Ca2Ge4Pd3Rh (space group P-4m2) | r2SCAN meta-GGA | theoretical bandgap energy: 0.0 eV
BaZnAs (space group C2/m) | HSE06 hybrid DFT | theoretical bandgap energy: 0.1 eV
C6H5N3O4 (space group P-1) | r²SCAN+rVV10 | theoretical bandgap energy: 2.5 eV
As4Co2HfPd2Zr2 (space group Pm) | r2SCAN meta-GGA | theoretical bandgap energy: 0.0 eV
As3V5 (space group Pnma) | r2SCAN meta-GGA | theoretical bandgap energy: 0.0 eV
ScTaPt2Sn2 (space group Pmn21) | HSE06 hybrid DFT | theoretical bandgap energy: 1.0 eV
CS3Zr3 (space group P21/m) | HSE06 hybrid DFT | theoretical bandgap energy: 0.0 eV
C16H14CdN6S4 (space group P-1) | HSE06 hybrid DFT | theoretical bandgap energy: 3.4 eV
Ce2O6Th (space group Immm) | HSE06 hybrid DFT | theoretical bandgap energy: 3.5 eV
HgIrO6Sr2 (space group R-3) | HSE06 hybrid DFT | theoretical bandgap energy: 1.7 eV
PbGaNpO5 (space group C2/c) | r2SCAN meta-GGA | theoretical bandgap energy: 0.9 eV
Cr4P3 (space group Cmcm) | r2SCAN meta-GGA | theoretical bandgap energy: 0.0 eV
Ag2Fr2Se4Ti (space group C222) | HSE06 hybrid DFT | theoretical bandgap energy: 2.1 eV
H5NbSr (space group Pnnm) | HSE06 hybrid DFT | theoretical bandgap energy: 0.3 eV
N2S3Y4 (space group C2/c) | HSE06 hybrid DFT | theoretical bandgap energy: 2.6 eV
Ac5S12U2 (space group C2/m) | HSE06 hybrid DFT | theoretical bandgap energy: 0.3 eV
Sc3SeTe2 (space group C2/m) | HSE06 hybrid DFT | theoretical bandgap energy: 0.0 eV
thallium tantalum selenide (space group I-43m) | HSE06 hybrid DFT | theoretical bandgap energy: 2.8 eV
CrFeO6Sr2 (space group P1) | HSE06 hybrid DFT | theoretical bandgap energy: 1.5 eV
CsSmTe2 (space group R-3m) | r²SCAN+rVV10 (remark: 4f levels left out) | theoretical bandgap energy: 1.5 eV
PbMg3(CO3)4 (space group R32) | r2SCAN meta-GGA | theoretical bandgap energy: 5.1 eV
GeHfNi2 (space group Cmcm) | HSE06 hybrid DFT | theoretical bandgap energy: 0.0 eV
lead telluride (space group Cm) | HSE06 hybrid DFT | theoretical bandgap energy: 1.1 eV; vs experimental value: PbTe (rock salt, Fm-3m): band gap 0.19 eV (4 K, earlier experiment)
Cd2F8LiMo (space group Cmmm) | HSE06 hybrid DFT | theoretical bandgap energy: 3.0 eV